Computed values

orthorhombic Co₅Mn (Cmmm) / mBEEF / mean density of states in a window of roughly ±0.2 eV centred on EF 0.619 states/eV per atom / spin polarization near the Fermi level -48.34 % / largest on-site spin moment 3.382 μ_B
orthorhombic BiLuLa₃Sb₃ (Amm2), +1.5% isotropic strain within the (001) plane / GGA-PBEsol / mean density of states in a window of roughly ±0.2 eV centred on EF 0.150 states/eV per atom / E_strained − E_unstrained 4.554 meV/atom / mean in-plane stress σ∥ (positive = tensile) 1.514 GPa
trigonal Zn₃Sb₂ (P3̄m1) / HSE12s / mean density of states in a window of roughly ±0.2 eV centred on EF 0.222 states/eV per atom
tetragonal Al₃Ni₄MgCa₂ (P4̄m2) / WC / mean density of states in a window of roughly ±0.2 eV centred on EF 0.577 states/eV per atom
trigonal Cd₂Au₃PdCa₂ (P3m1), at the lattice parameters of Ca₂PdAu₃In₂ / optB88-vdW / mean density of states in a window of roughly ±0.2 eV centred on EF 0.368 states/eV per atom
L21 AlCo₂Mn, +1.5% (001) biaxial strain, out-of-plane dimension fixed / PBEsol+SOC / mean density of states in a window of roughly ±0.2 eV centred on EF 0.572 states/eV per atom / largest on-site spin moment 2.652 μ_B / maximum absolute site-resolved orbital moment m_orb 0.015 μ_B
rhombohedral CuTcF₆ (R3̄), -0.75% isotropic strain within the (0001) plane / r²SCAN (remark: doubtful: the average over energy may be far from the value at the Fermi level itself, and can even change the other way) / mean density of states in a window of roughly ±0.2 eV centred on EF 1.478 states/eV per atom
MnRu5 (Amm2), on the lattice of MnFe5 / BEEF-vdW / mean density of states in a window of roughly ±0.2 eV centred on EF 0.645 states/eV per atom
Ag2TiN2 (P-3m1) / r2SCAN+SOC / mean density of states in a window of roughly ±0.2 eV centred on EF 0.232 states/eV per atom
orthorhombic Ag₃Co₅ (Pmm2) / TASK / mean density of states in a window of roughly ±0.2 eV centred on EF 0.712 states/eV per atom / spin polarization near the Fermi level -68.32 % / largest on-site spin moment 2.031 μ_B
cubic LaMg₂Ba (Fm3̄m), at the lattice parameters of CaMg₂La / HSE / mean density of states in a window of roughly ±0.2 eV centred on EF 0.706 states/eV per atom / average vF 4.872 10⁵ m/s
L21 Co₂MnGe, +1.6% isotropic strain within the (001) plane / PBEsol+SOC / mean density of states in a window of roughly ±0.2 eV centred on EF 0.325 states/eV per atom / largest on-site spin moment 3.031 μ_B / maximum absolute site-resolved orbital moment m_orb 0.029 μ_B; vs experiment: unstrained Co2MnGe (L21, Fm-3m): ordered moment 3.6 μB (for Mn)
GaS (P63/mmc), started as wurtzite / DFT-LDA (remark: doubtful) / mean density of states in a window of roughly ±0.2 eV centred on EF 0.397 states/eV per atom
trigonal Fe₆CN₂ (P3̄1m), P = 15 GPa / rSCAN / mean density of states in a window of roughly ±0.2 eV centred on EF 0.873 states/eV per atom / spin polarization near the Fermi level -47.85 % / largest on-site spin moment 1.830 μ_B
trigonal ZnAs₂ (P3̄m1) / HSE / mean density of states in a window of roughly ±0.2 eV centred on EF 0.303 states/eV per atom / average vF 10.42 10⁵ m/s
PdAu3Sn6 (P3m1) / r2SCAN-L / mean density of states in a window of roughly ±0.2 eV centred on EF 0.410 states/eV per atom
tetragonal CuEuAs (I4₁md) / HSE / mean density of states in a window of roughly ±0.2 eV centred on EF 0.092 states/eV per atom / spin polarization near the Fermi level 99.27 % / largest on-site spin moment 6.689 μ_B; vs experiment: CuEuAs (hexagonal BeZrSi-type, P63/mmc): ordered moment 6.95 μB (for Eu, 1.5 K, powder neutron diffraction)
hexagonal Bi₂FeTa₆ (P6̄2m) / WC / mean density of states in a window of roughly ±0.2 eV centred on EF 0.689 states/eV per atom
cubic GaCo₆MgC₂ (Fm3̄m), [111] axis strained by +3%, remaining dimensions unchanged / BEEF-vdW / mean density of states in a window of roughly ±0.2 eV centred on EF 0.669 states/eV per atom / spin polarization near the Fermi level -42.51 % / largest on-site spin moment 0.230 μ_B
monoclinic Sn₂TiS₄Se₂ (C2/m), at the lattice parameters of ZrSn₂S₄Se₂ / DFT-LDA / mean density of states in a window of roughly ±0.2 eV centred on EF 0.225 states/eV per atom
tetragonal PtAu₇ (I4/mmm) / r²SCAN / mean density of states in a window of roughly ±0.2 eV centred on EF 0.290 states/eV per atom
cubic Cu₄CoTi (F4̄3m), at the lattice parameters of ZrCoCu₄ / r²SCAN (remark: doubtful) / mean density of states in a window of roughly ±0.2 eV centred on EF 0.699 states/eV per atom / spin polarization near the Fermi level -8.93 % / largest on-site spin moment 1.942 μ_B
trigonal Cu₂CeLaSi₂ (P3̄m1) / r2SCAN+SOC / mean density of states in a window of roughly ±0.2 eV centred on EF 0.769 states/eV per atom / largest on-site spin moment 0.754 μ_B / maximum absolute site-resolved orbital moment m_orb 0.192 μ_B
tetragonal Cu₂O (P4₂/mnm) / rev-vdW-DF2 / mean density of states in a window of roughly ±0.2 eV centred on EF 0.122 states/eV per atom